Calculated properties

Crystal & Space group & Method & Average volume per atom [Å³ per atom] & measured \\
\hline
OsBe$_3$ & No. 139 & r2SCAN meta-GGA & 9.5 & - \\
uranium iron silicide UFe2Si2 & No. 139 & r2SCAN meta-GGA & 15.6 & - \\
La$_3$Pt$_4$Ge$_4$ & No. 71 & r2SCAN meta-GGA & 21.4 & - \\
M'-LuTaO$_4$ & No. 13 & r2SCAN meta-GGA & 11.9 & volume = 11.92 Å³/atom (diffraction) \\
SbAsO$_3$ & No. 109 & DFT (PBE) & 19.6 & SbAsO3 (P21/c): volume = 16.22 Å³/atom (diffraction) \\
RbAuCl$_2$ & No. 121 & r2SCAN+rVV10 & 28.9 & - \\
CsKCrI$_4$ & No. 119 & r2SCAN meta-GGA & 49.0 & - \\
CsPd$_3$PbS$_2$ & No. 166 & r2SCAN meta-GGA & 28.1 & - \\
LaCrS3 & Cmcm & r2SCAN meta-GGA & 20.1 & - \\
Ti$_2$RuH$_2$ & No. 139 & r2SCAN meta-GGA & 10.1 & - \\
CuNb$_2$Se$_4$ & No. 58 & r2SCAN+rVV10 & 19.3 & - \\
SrEu$_2$HgSe$_4$ & No. 65 & r2SCAN+rVV10 & 28.1 & - \\
La2LuO4Cl & P4/mmm & r2SCANh & 17.9 & - \\
K$_3$Ag$_3$BiSb & No. 160 & r2SCAN meta-GGA & 31.6 & - \\
YAlF$_6$ & No. 74 & r2SCAN meta-GGA & 19.1 & - \\
CsScSe$_2$ & No. 194 & r2SCAN+rVV10 & 28.7 & - \\
terbium platinum germanide TbPt2Ge & No. 62 & DFT (PBE) & 18.7 & - \\
CaSnF$_6$ & No. 148 & r2SCAN meta-GGA & 17.2 & - \\
KOH·H$_2$O & No. 8 & r2SCAN+rVV10 & 10.2 & - \\
Mn3(BO3)2 & R-3 & r2SCAN+U & 10.3 & Mn3(BO3)2 (Pnnm): volume = 10.44 Å³/atom (diffraction) \\
Tl$_2$TeBr$_6$ & No. 128 & r2SCAN+rVV10 & 32.4 & volume = 33.10 Å³/atom (diffraction) \\
BaLa$_2$NiO$_5$ & No. 71 & r2SCAN+U & 15.4 & - \\
BC$_2$N & No. 59 & r2SCANh & 9.2 & - \\
KNaSO$_4$ & No. 82 & HSE06 hybrid DFT & 16.6 & KNaSO4 (P3m1): volume = 13.96 Å³/atom (diffraction) \\
CeAu2Si2 & I4/mmm & DFT (PBE) & 19.3 & volume = 19.16 Å³/atom (diffraction) \\
MgHf2O5 & Cmcm & DFT (PBE) & 13.6 & - \\
RbMoNS$_2$ & No. 63 & r2SCAN+rVV10 & 24.8 & - \\
LuYTaVO$_8$ & No. 5 & r2SCAN meta-GGA & 11.8 & - \\
YFeB$_4$ & No. 55 & r2SCAN meta-GGA & 9.6 & - \\
Cs$_2$SnI$_2$Cl$_2$ & No. 42 & r2SCAN+rVV10 & 41.6 & - \\
calcium thorium iodide Ca2ThI6 & No. 12 & r2SCAN+rVV10 & 38.8 & - \\
Ba$_3$Er$_4$O$_9$ & No. 146 & DFT (PBE) & 16.9 & volume = 16.76 Å³/atom (diffraction) \\